Calculated properties

- Cr2MgO4 in I4_1/amd, tetragonal, +3% (001) biaxial strain: LDA harmonic average of the effective mass of holes over crystal directions 2.264 m_0, largest local spin magnetic moment μ_spin 2.925 Bohr magnetons; vs experimental value: unstrained Cr2MgO4 (I41/amd): ordered moment 1.63 μB (for Cr, neutron powder diffraction)
- SnGeSiN4 in Pm: GGA-PBEsol calculated band gap E_g 1.53 eV